[r²SCAN+D3(BJ)] ordered In0.75Ga0.25Se (#156): lattice constant a = 3.951 Å, lattice constant c = 16.72 Å, density = 5.363 g/cm3, mean nearest-neighbour (NN) spacing = 2.600 Å
[r2SCAN] K2AgCl (#63): lattice constant a = 4.505 Å, cell length b = 25.85 Å, lattice constant c = 4.651 Å, density = 2.716 g/cm3, mean nearest-neighbour (NN) spacing = 3.026 Å, shortest Cl–neighbor distance in the first coordination shell = 3.101 Å
[r2SCAN] BaCu2O2 (#141), +1% equibiaxial strain in (001): lattice constant a = 5.783 Å, density = 5.902 g/cm3, mean nearest-neighbour (NN) spacing = 1.989 Å, maximum first-shell Ba–neighbour separation r_max = 2.894 Å, relative change in the (001) interplanar spacing = -0.825 %; vs experiment: unstrained BaCu2O2 (I41/amd): a = 5.722, c = 10.064 Å (diffraction)
[PBEsol] TaNbVO6 (#8), parallel magnetic moments: lattice constant a = 9.843 Å, cell length b = 3.697 Å, lattice constant c = 6.683 Å, density = 6.402 g/cm3, mean nearest-neighbour (NN) spacing = 1.891 Å
[HSE06] ordered Al0.75Ga0.25O (#5), +2% equibiaxial strain in (001): lattice constant a = 5.095 Å, cell length b = 8.456 Å, lattice constant c = 4.990 Å, density = 3.345 g/cm3, mean nearest-neighbour (NN) spacing = 1.899 Å, shortest Al–neighbor distance in the first coordination shell = 1.857 Å
[r2SCAN] Pd6BiAs (#166): lattice constant a = 4.544 Å, lattice constant c = 22.02 Å, density = 11.67 g/cm3, mean nearest-neighbour (NN) spacing = 2.632 Å, shortest As–neighbor distance in the first coordination shell = 2.471 Å, maximum first-shell As–neighbour separation r_max = 2.720 Å
[HSE06+D3] C10H10Br4N2Pt (#12): lattice constant a = 10.55 Å, cell length b = 12.25 Å, lattice constant c = 6.855 Å, density = 3.227 g/cm3, mean nearest-neighbour (NN) spacing = 1.347 Å, β (conventional cell) = 128.5 °
[PBEsol] L21 MnCo2Ge: lattice constant a = 5.653 Å, density = 9.023 g/cm3, mean nearest-neighbour (NN) spacing = 2.448 Å, shortest Co–neighbor distance in the first coordination shell = 2.448 Å, maximum first-shell Co–neighbour separation r_max = 2.448 Å; vs experiment: a = 5.749 Å (Heusler)
[HSE06+D3] C7H7IN2Te (P-1), at 2 GPa: lattice constant a = 5.657 Å, cell length b = 9.117 Å, lattice constant c = 8.783 Å, density = 2.853 g/cm3, mean nearest-neighbour (NN) spacing = 1.221 Å, mean first-shell distance at the Te site = 2.081 Å
[r2SCAN] Pb4HgTe5 (#139), +2% equibiaxial strain in (001): lattice constant a = 4.675 Å, lattice constant c = 31.92 Å, density = 7.937 g/cm3, mean nearest-neighbour (NN) spacing = 3.112 Å, shortest Pb–neighbor distance in the first coordination shell = 3.099 Å, maximum first-shell Pb–neighbour separation r_max = 3.348 Å
[r2SCAN] ScMn2Ga4 (#139): lattice constant a = 6.459 Å, lattice constant c = 5.225 Å, density = 6.607 g/cm3, mean nearest-neighbour (NN) spacing = 2.607 Å
[HSE06] RbAuF6 (R-3), +0.5% biaxial strain in the (0001) plane: lattice constant a = 7.841 Å, lattice constant c = 7.728 Å, density = 4.800 g/cm3, shortest Rb–neighbor distance in the first coordination shell = 3.054 Å, maximum first-shell Rb–neighbour separation r_max = 3.130 Å; vs experiment: unstrained RbAuF6 (R-3): a = 7.638 Å (powder X-ray diffraction)